How well do first-principles methods describe Na2SnTeO6 (P21/c)?

### Volume
| source | value | notes |
|---|---|---|
| DFT (r2SCAN) | 11.41 Å³/atom | calculated |
| the RPA on the volume (on PBEsol's orbitals) | 11.39 Å³/atom | calculated |
| r²SCAN+rVV10 | 11.3 Å³/atom | calculated |
| hybrid DFT (HSE06) | 11.38 Å³/atom | calculated |
| experiment | 11.35 Å³/atom | diffraction |